Calculated properties

## CaMnO3 (Pm-3m), at 5 GPa
GGA-PBEsol results
magnetic moment per atom: 0.00 Bohr magnetons per atom

## TiVO₄ (I4̄m2, tetragonal), ε_[001] = +1%, uniaxial
PBE+U results
magnetic moment per atom: 0.17 Bohr magnetons per atom

## Ti₅Cr₂N₇ (C2/m, monoclinic), C2/m chemical order, 33% hetero-pairs
r²SCAN results
magnetic moment per atom: 0.31 Bohr magnetons per atom

## Nb6FeCo6Zn16 (Fm-3m)
GGA-PBE results
magnetic moment per atom: 0.12 Bohr magnetons per atom

## cubic LaCoO3 (Pm-3m), at 2.5 GPa
HSEsol results
remark: doubtful
magnetic moment per atom: 0.00 Bohr magnetons per atom
measured: LaCoO3 (phase not stated): saturation moment per atom 0.12 μB (10 K, tensile-strained epitaxial film on LSAT(110), magnetization curve)

## Cd₃MnAs₂I₂ (P3m1, trigonal), ε_[11̄00] = -1%, uniaxial
GGA-PBE results
magnetic moment per atom: 0.62 Bohr magnetons per atom

## MoFeSn (P63/mmc), -3% biaxial strain in the (0001) plane, other dimensions held
SCAN results
magnetic moment per atom: 0.00 Bohr magnetons per atom

## Sr₂ScReO₆ (Fm3̄m, cubic), biaxially strained by +2.25% in the (001) plane
PW91 results
remark: doubtful
magnetic moment per atom: 0.11 Bohr magnetons per atom

## AuVO₂ (R3̄m, rhombohedral), moments aligned ferromagnetically
LDA results
magnetic moment per atom: 0.25 Bohr magnetons per atom

## Fe5Ni (P-6m2)
GGA-PBEsol results
magnetic moment per atom: 0.31 Bohr magnetons per atom

## Mn₃PO₇ (R3m, rhombohedral)
PBE+U results
magnetic moment per atom: 1.09 Bohr magnetons per atom

## CrTaO2S2 (Cmmm)
LDA results
magnetic moment per atom: 0.46 Bohr magnetons per atom

## NiSnO3 (R3c)
revPBE results
magnetic moment per atom: 0.00 Bohr magnetons per atom

## Fe3GaB (Pm-3m), spins ferromagnetic
PW91 results
magnetic moment per atom: 0.84 Bohr magnetons per atom

## MnNiB2P2 (Pm), +2.4% biaxial strain in the (010) plane
r²SCAN results
magnetic moment per atom: 0.39 Bohr magnetons per atom

## CdI2-type FeBr₂
rev-vdW-DF2 results
magnetic moment per atom: 1.33 Bohr magnetons per atom
measured: saturation moment per atom 1.416 μB (in a saturating field, 4.2 K, magnetization above the metamagnetic transition at 3.15 T)

## Mn₂Fe₅Ni (Amm2, orthorhombic)
GGA-PBE results
magnetic moment per atom: 1.64 Bohr magnetons per atom

## V3Mn3Sn2 (P-6m2), -0.8% biaxial strain in the (0001) plane
GGA-PBEsol results
magnetic moment per atom: 0.49 Bohr magnetons per atom

## Mg₃Mn₂O₆ (R3̄c, rhombohedral)
PBE+U results
magnetic moment per atom: 0.18 Bohr magnetons per atom

## ordered Hf₀.₅Ti₀.₅VO₄ (Pm, monoclinic), biaxially strained by +1.6% in the (010) plane
GGA-PBE results
magnetic moment per atom: 0.17 Bohr magnetons per atom

## Co₃PtNi₃ (R3m, rhombohedral), ε_[0001] = -2%, uniaxial
GGA-PBEsol results
magnetic moment per atom: 1.01 Bohr magnetons per atom

## CoPtNi (Imm2, orthorhombic), biaxially strained by +2% in the (001) plane
LDA results
magnetic moment per atom: 0.93 Bohr magnetons per atom

## Cs₂MoNaF₆ (Fm3̄m, cubic), biaxially strained by +2.4% in the (111) plane
HSE06@PBE results
magnetic moment per atom: 0.30 Bohr magnetons per atom

## ordered Ta₀.₂₅Nb₀.₇₅Co₂ (R3m, rhombohedral), biaxially strained by +2% in the (0001) plane
GGA-PBE results
magnetic moment per atom: 0.20 Bohr magnetons per atom